First-principles data

1. CaIr2In2 (space group #11): MACE-MPA-0 (machine-learned potential) Hill-averaged shear modulus GH 17.48 GPa, E_VRH 48.96 GPa, ΔE relative to Fmmm 25.12 meV per atom, isotropic Poisson ratio (VRH) 0.401, aggregate compressional wave velocity VP 3.315 km s⁻¹, aggregate shear-wave velocity VS 1.349 km s⁻¹
2. TiAg6Al (space group #25): EAM (force field) Hill-averaged shear modulus GH 30.51 GPa, E_VRH 83.22 GPa, isotropic Poisson ratio (VRH) 0.364, aggregate compressional wave velocity VP 4.043 km s⁻¹, aggregate shear-wave velocity VS 1.872 km s⁻¹, Debye temperature from elastic constants 243.1 K
3. niobium disilicide (space group #63): PET-MAD-S 1.6 (machine-learned potential) Hill-averaged shear modulus GH 81.43 GPa, E_VRH 208.3 GPa, isotropic Poisson ratio (VRH) 0.279, aggregate compressional wave velocity VP 6.891 km s⁻¹, aggregate shear-wave velocity VS 3.816 km s⁻¹, Debye temperature from elastic constants 516.0 K; vs experiment: NbSi2 (P6222): shear modulus = 153.2 GPa (single crystal, resonant ultrasound spectroscopy), Young's modulus = 362.8 GPa, Poisson's ratio = 0.18 (295 K, resonant ultrasound), Debye temperature = 688 K (from elastic constants, resonant ultrasound)
4. Na2PtC6N6 (space group #162): PBEsol Hill-averaged shear modulus GH 9.04 GPa, E_VRH 23.58 GPa, C11 24.94 GPa, C12 13.42 GPa, C13 18.66 GPa
5. FeCoAl (space group #156): PET-OMat-S (machine-learned potential) Hill-averaged shear modulus GH 99.37 GPa, E_VRH 250.6 GPa, C11 339.0 GPa, C12 109.2 GPa, C13 83.30 GPa, C33 343.7 GPa
6. LaInSeTe (space group R3m): PET-OMat-S (machine-learned potential) Hill-averaged shear modulus GH 15.12 GPa, E_VRH 37.67 GPa, C11 49.13 GPa, C12 13.55 GPa, C13 15.79 GPa, C33 35.22 GPa
7. Sr2RhH5 (space group #107): PBEsol Hill-averaged shear modulus GH 29.08 GPa, E_VRH 71.63 GPa, C11 76.76 GPa, C12 32.53 GPa, C13 22.41 GPa
8. RbKAgAs (space group P21/m): PET-OMat-S (machine-learned potential) Hill-averaged shear modulus GH 8.73 GPa, E_VRH 22.28 GPa, isotropic Poisson ratio (VRH) 0.277, aggregate compressional wave velocity VP 2.701 km s⁻¹, aggregate shear-wave velocity VS 1.501 km s⁻¹, Debye temperature from elastic constants 155.3 K
9. CdZn4S3Te2 (space group Imm2): PET-OMAD-S (machine-learned potential) Hill-averaged shear modulus GH 24.06 GPa, E_VRH 63.67 GPa, isotropic Poisson ratio (VRH) 0.323, aggregate compressional wave velocity VP 4.246 km s⁻¹, aggregate shear-wave velocity VS 2.170 km s⁻¹, Debye temperature from elastic constants 252.4 K
10. ordered Mg0.4Cd0.6S (space group #119): CHGNet 0.3.0 (machine-learned potential) Hill-averaged shear modulus GH 11.85 GPa, E_VRH 32.93 GPa, C11 56.79 GPa, C12 42.69 GPa, C13 47.33 GPa, C33 62.13 GPa
11. Pt3Pd2Cu (space group #164): EAM (force field) Hill-averaged shear modulus GH 61.91 GPa, E_VRH 171.1 GPa, C11 362.7 GPa, C12 212.5 GPa, C13 181.2 GPa, C33 310.7 GPa
12. TiNbSb (space group I4mm): PET-OMat-S (machine-learned potential) Hill-averaged shear modulus GH 68.83 GPa, E_VRH 176.0 GPa, C11 198.1 GPa, C12 104.5 GPa, C13 80.21 GPa, C33 270.8 GPa
13. ordered NiBr0.5Cl1.5 (space group #1), P1 order with 36% unlike pairs: rVV10 (remark: doubtful: it relaxed to a cell whose proportions differ from the given one's by over 8%) Hill-averaged shear modulus GH 10.06 GPa, E_VRH 26.66 GPa, highest phonon frequency at q = 0 for the cell used in the calculation 344.4 cm^-1, energy difference ΔE with respect to the P1 arrangement having 50% dissimilar-atom pairs 0.323 meV per atom, isotropic Poisson ratio (VRH) 0.325
14. MgAs2 (space group Cmce), on the lattice of MgP2: r2SCAN Hill-averaged shear modulus GH 51.22 GPa, E_VRH 132.5 GPa, isotropic Poisson ratio (VRH) 0.294, aggregate compressional wave velocity VP 5.826 km s⁻¹, aggregate shear-wave velocity VS 3.149 km s⁻¹
15. scandium aluminate (space group #11): r2SCAN Hill-averaged shear modulus GH 77.86 GPa, E_VRH 201.0 GPa, isotropic Poisson ratio (VRH) 0.291, aggregate compressional wave velocity VP 8.858 km s⁻¹, aggregate shear-wave velocity VS 4.811 km s⁻¹; vs experiment: ScAlO3 (Pnma): longitudinal speed of sound = 9.25 km/s (polycrystal, bulk density 4.15 g/cm3), transverse speed of sound = 4.86 km/s (polycrystal, bulk density 4.15 g/cm3); ScAlO3 (perovskite, Pnma): shear modulus = 140 GPa (isotropic aggregate)
16. ScInTa2O8 (space group #3): SevenNet-l3i5 (machine-learned potential) Hill-averaged shear modulus GH 64.96 GPa, E_VRH 172.5 GPa, isotropic Poisson ratio (VRH) 0.328, aggregate compressional wave velocity VP 5.879 km s⁻¹, aggregate shear-wave velocity VS 2.977 km s⁻¹, Debye temperature from elastic constants 430.8 K